DFT results

- CS2 [P42/mnm]: GW (G0W0@r²SCAN) computed bandgap energy 5.42 eV
- iron(III) sulfide [C2/m]: GGA-PBEsol unit cell dimension a 5.708 angstrom, lattice constant b 9.707 angstrom, unit-cell parameter c 5.606 angstrom, calculated density 4.758 g/cm³, average distance from each atom to its closest neighbor 2.206 angstrom, lattice angle β of the conventional cell 110.9 deg [measured: Fe2S3 (cubic): density 4.246 g/cm³]
- C12H14Cl2N2O8 [P-1], under an applied pressure of 3 GPa: HSE06+D3 unit cell dimension a 5.903 angstrom, lattice constant b 6.236 angstrom, unit-cell parameter c 9.406 angstrom, calculated density 1.907 g/cm³, average distance from each atom to its closest neighbor 1.184 angstrom, shortest center-to-vertex distance in the H coordination polyhedron 1.075 angstrom [measured: C12H14Cl2N2O8 (P-1): a = 6.069, b = 6.726, c = 9.8 Å (single crystal, 120 K, single-crystal X-ray diffraction, on the paper's own axes)]
- Au3AgIn3Sb2 [I-4m2], -2% equibiaxial strain in (110): HSE06 hybrid DFT (remark: doubtful) energy relative to the unstrained structure 3.931 meV atom⁻¹